Simulation summary

Within DFT (LDA), TaMnIrNi (Pmmm) (remark: doubtful) is found to have a magneto-crystalline anisotropy energy per atom (positive values indicate an easy axis) of -0.206 meV atom⁻¹, a magnetocrystalline anisotropy constant K (K > 0 for an easy axis) of -2.592 MJ/m³ and an orbital contribution to the magnetic moment of the most magnetic element of 0.023 μB. Within DFT-PBEsol, CaCoFeGe2 (I-4m2) (same cell size and shape as CaIrFeGe2) (remark: doubtful) is found to have a magneto-crystalline anisotropy energy per atom (positive values indicate an easy axis) of -0.040 meV atom⁻¹. FePt5 (Cmmm) was studied in DFT-PBEsol (remark: doubtful), where its magneto-crystalline anisotropy energy per atom (positive values indicate an easy axis) equals -0.186 meV atom⁻¹ and its magnetocrystalline anisotropy constant K (K > 0 for an easy axis) equals -2.047 MJ/m³. Within DFT-PBEsol, CuFePb (P4/nmm) (remark: doubtful) is found to have a magneto-crystalline anisotropy energy per atom (positive values indicate an easy axis) of -0.046 meV atom⁻¹ and a magnetocrystalline anisotropy constant K (K > 0 for an easy axis) of -0.460 MJ/m³. L10 CoPt (P4/mmm) (ε_biax = +1.5% in the (001) plane) was studied in DFT-PBEsol (remark: doubtful), where its magneto-crystalline anisotropy energy per atom (positive values indicate an easy axis) equals 0.490 meV atom⁻¹ and its magnetocrystalline anisotropy constant K (K > 0 for an easy axis) equals 5.992 MJ/m³. Measurements on unstrained CoPt (P4/mmm) find a magnetic anisotropy constant of 4.9 MJ/m³. TiFe4Ir (F-43m) (under uniaxial strain of +2.4% in the [001] direction) was studied in DFT-PBEsol (remark: doubtful), where its magneto-crystalline anisotropy energy per atom (positive values indicate an easy axis) equals -0.047 meV atom⁻¹ and its magnetocrystalline anisotropy constant K (K > 0 for an easy axis) equals -0.630 MJ/m³. Within DFT-PBEsol, CoNiAgCu (Pmm2) (+1% uniaxial strain along [001]) (remark: doubtful: differences from other cells or methods may come from unequal k-meshes, smearings or other settings) is found to have a magneto-crystalline anisotropy energy per atom (positive values indicate an easy axis) of 0.061 meV atom⁻¹ and a magnetocrystalline anisotropy constant K (K > 0 for an easy axis) of 0.790 MJ/m³. Within DFT (LDA), MnTeS2 (R-3m) (ε_biax = -1% in the (0001) plane) (remark: doubtful) is found to have a magneto-crystalline anisotropy energy per atom (positive values indicate an easy axis) of -0.164 meV atom⁻¹. iron platinum (FePt) (R-3m) was studied in DFT-PBEsol (remark: doubtful), where its magneto-crystalline anisotropy energy per atom (positive values indicate an easy axis) equals 0.462 meV atom⁻¹ and its magnetocrystalline anisotropy constant K (K > 0 for an easy axis) equals 5.484 MJ/m³. In the lab, FePt (L1_0, P4/mmm) shows a magnetic anisotropy constant of 6.6 MJ/m³ (uniaxial Ku). Within DFT-PBEsol, FeIr6Cu (P4/mmm) (same cell size and shape as FePt6Cu) (remark: doubtful) is found to have a magneto-crystalline anisotropy energy per atom (positive values indicate an easy axis) of -0.070 meV atom⁻¹ and a magnetocrystalline anisotropy constant K (K > 0 for an easy axis) of -0.786 MJ/m³. Within DFT (LDA), MnPtNi2 (P4/mmm) (on the lattice of MnPtPd2) (remark: doubtful) is found to have a magneto-crystalline anisotropy energy per atom (positive values indicate an easy axis) of 0.494 meV atom⁻¹ and a magnetocrystalline anisotropy constant K (K > 0 for an easy axis) of 5.697 MJ/m³. W2FeB2 (P4/mbm) was studied in DFT-PBEsol (remark: doubtful), where its magneto-crystalline anisotropy energy per atom (positive values indicate an easy axis) equals 0.096 meV atom⁻¹ and its magnetocrystalline anisotropy constant K (K > 0 for an easy axis) equals 1.499 MJ/m³. FePt2Pd (Pmmm) was studied in rVV10, where its magneto-crystalline anisotropy energy per atom (positive values indicate an easy axis) equals -0.290 meV atom⁻¹, its magnetocrystalline anisotropy constant K (K > 0 for an easy axis) equals -3.064 MJ/m³, its orbital contribution to the magnetic moment of the most magnetic element equals 0.074 μB, its polycrystalline Poisson's ratio ν (Hill average) equals 0.344, its longitudinal wave velocity of the polycrystalline aggregate equals 4.350 km/s and its transverse acoustic velocity vT in polycrystalline form equals 2.121 km/s. CrAu2 (I4/mmm) (under uniaxial strain of +1.2% in the [001] direction) was studied in DFT-PBEsol (remark: doubtful), where its magneto-crystalline anisotropy energy per atom (positive values indicate an easy axis) equals 0.092 meV atom⁻¹ and its magnetocrystalline anisotropy constant K (K > 0 for an easy axis) equals 0.910 MJ/m³. FePt2Zn (P4/mmm) (ε_biax = +2.4% in the (001) plane) was studied in SOGGA (remark: doubtful), where its magneto-crystalline anisotropy energy per atom (positive values indicate an easy axis) equals -0.199 meV atom⁻¹ and its magnetocrystalline anisotropy constant K (K > 0 for an easy axis) equals -2.314 MJ/m³. Within DFT-PBEsol, Fe4CoGa5 (P4/mmm) (remark: doubtful) is found to have a magneto-crystalline anisotropy energy per atom (positive values indicate an easy axis) of -0.006 meV atom⁻¹.